{"formula": "Ge₂LaTi", "sg": "No. 63", "case": "(001) facet, 4.1 Å thick layer", "xc": "GGA-PBEsol", "E_vac − E_F [eV]": 3.30}
{"formula": "CuO (cupric oxide)", "sg": "No. 131", "case": "(101) facet, 12.6 Å thick layer", "xc": "GGA-PBEsol", "E_vac − E_F [eV]": 5.44, "experimental value": "CuO (C2/c): work function 5.34 eV (photoelectric threshold of semiconductor, surface possibly not fully clean)"}
{"formula": "Co₃Cu₂Ni", "sg": "No. 12", "case": "(100) facet, 8.3 Å thick layer", "xc": "GGA-PBE", "E_vac − E_F [eV]": 4.98}
{"formula": "TaN", "sg": "P63/mmc", "case": "(10-10) surface, 7.6 Å film", "xc": "GGA-PBE", "E_vac − E_F [eV]": 4.32, "experimental value": "TaN (phase not stated): work function 4.3 eV (film, approximate, gate metal)"}
{"formula": "ordered PtGe₀.₅Si₀.₅", "case": "film with its surfaces parallel to the (100) planes, t_film ≈ 7 Å, surface ∥ parent {110}_tet", "xc": "PBEsol+SOC", "remark": "doubtful", "E_vac − E_F [eV]": 4.92}
{"formula": "ZrN (zirconium nitride)", "sg": "No. 194", "case": "(101̄0) facet, 8.3 Å thick layer", "xc": "rev-vdW-DF2", "E_vac − E_F [eV]": 3.55, "experimental value": "ZrN (Fm-3m): work function 3.9 eV"}
{"formula": "ordered NiS₀.₅Se₀.₅", "sg": "No. 187", "case": "(112̄0) facet, 7.0 Å thick layer", "xc": "GGA-PBEsol", "E_vac − E_F [eV]": 4.84}
{"formula": "3R-niobium disulfide", "case": "two-dimensional structure, 3 layers thick", "xc": "RPBE", "E_vac − E_F [eV]": 6.01}
{"formula": "CoPt2Ni", "sg": "Pmmm", "case": "(110) surface, 6.5 Å film", "xc": "GGA-PBE", "E_vac − E_F [eV]": 5.22}
{"formula": "Cu₂Zn", "sg": "No. 63", "case": "(001) facet, 3.7 Å thick layer", "xc": "revPBE+D3(BJ)", "E_vac − E_F [eV]": 4.34}
{"formula": "AlB2-type scandium diboride", "sg": "No. 191", "case": "(112̄0) facet, 10.9 Å thick layer", "xc": "GGA-PBEsol", "E_vac − E_F [eV]": 3.74, "experimental value": "work function 5 eV (single crystal, (11-20) face, synchrotron X-ray photoemission)"}
{"formula": "B20 AlPt", "sg": "No. 198", "case": "(001) facet, 9.8 Å thick layer", "xc": "LDA", "E_vac − E_F [eV]": 4.78}
{"formula": "Ge₂S₅SbSc", "sg": "No. 156", "case": "two-dimensional structure, 2 layers thick", "xc": "rev-vdW-DF2", "remark": "doubtful", "E_vac − E_F [eV]": 6.70}
{"formula": "PtSi₂Ti", "case": "film with its surfaces parallel to the (010) planes, ca. 13 Å thick, in the ordered crystal's own setting, outermost Pt sites occupied by Ni", "xc": "LDA", "E_vac − E_F [eV]": 4.90}
{"formula": "TiTaSi4", "sg": "Amm2", "case": "(010) surface, 7.1 Å film", "xc": "GGA-PBEsol", "E_vac − E_F [eV]": 4.70}
{"formula": "LaRhSi₃", "sg": "No. 107", "case": "(100) facet, 8.6 Å thick layer", "xc": "GGA-PBE", "E_vac − E_F [eV]": 3.95}
{"formula": "TiSi", "sg": "Cmmm", "case": "(100) surface, 9.0 Å film", "xc": "GGA-PBEsol", "E_vac − E_F [eV]": 3.93}
{"formula": "ordered RuP₀.₅As₀.₅", "sg": "No. 31", "case": "(010) facet, 11.2 Å thick layer", "xc": "GGA-PBEsol", "E_vac − E_F [eV]": 4.67}
{"formula": "Ni4As3Bi", "sg": "Imm2", "case": "(100) surface, 7.3 Å film", "xc": "LDA", "E_vac − E_F [eV]": 4.87}
{"formula": "NbWMo", "sg": "P3m1", "case": "(11-20) surface, 6.7 Å film", "xc": "r²SCAN", "E_vac − E_F [eV]": 4.68}
{"formula": "trigonal tellurium", "case": "(0001) facet, 15.9 Å thick layer", "xc": "r²SCAN", "E_vac − E_F [eV]": 4.52, "experimental value": "Te (trigonal, P3121): work function 4.69 eV (ceramic, ultraviolet photoelectron spectroscopy)"}
{"formula": "TaMoS4", "sg": "Pm", "case": "sheet, 1 layer", "xc": "PBE+D3(BJ)", "E_vac − E_F [eV]": 5.95}
{"formula": "tetragonal WSi2", "sg": "I4/mmm", "case": "(110) surface, 6.8 Å film", "xc": "LDA", "E_vac − E_F [eV]": 4.45, "experimental value": "WSi2 (I4/mmm): work function 4.62 eV"}
{"formula": "Ti4CN3", "sg": "P4/mmm", "case": "(110) surface, 4.2 Å film", "xc": "r²SCAN", "E_vac − E_F [eV]": 2.74}
{"formula": "ZrV2N3", "sg": "P-3m1", "case": "(10-10) surface, 7.8 Å film", "xc": "r²SCAN", "E_vac − E_F [eV]": 4.39}
{"formula": "Ag", "sg": "R-3m", "case": "(0001) surface, 7.3 Å film", "xc": "GGA-PBEsol", "remark": "doubtful: the k-mesh, or the interpolation on it, may be too coarse", "E_vac − E_F [eV]": 4.75, "experimental value": "Ag (Fm-3m): work function 4.3 eV (approximate)"}
{"formula": "ordered In₀.₂₅Al₀.₇₅", "sg": "No. 194", "case": "(0001) facet, 12.8 Å thick layer", "xc": "AM05", "E_vac − E_F [eV]": 3.94}
{"formula": "BeCSiTe", "sg": "No. 160", "case": "two-dimensional structure, 2 layers thick", "xc": "r2SCAN+D3(BJ)", "remark": "doubtful", "E_vac − E_F [eV]": 4.97}
{"formula": "PdNi", "sg": "Pmmn", "case": "(001) surface, 16.2 Å film", "xc": "vdW-DF-cx", "E_vac − E_F [eV]": 4.59}
{"formula": "ordered CoGe₀.₅Si₀.₅", "sg": "No. 4", "case": "(001) facet, 13.6 Å thick layer", "xc": "GGA-PBE", "E_vac − E_F [eV]": 4.46}
{"formula": "AgZr₂", "sg": "No. 139", "case": "(001) facet, 18.2 Å thick layer", "xc": "LDA", "E_vac − E_F [eV]": 4.00}
{"formula": "InLi₅Tl", "sg": "No. 160", "case": "(112̄0) facet, 6.8 Å thick layer", "xc": "WC", "E_vac − E_F [eV]": 3.57}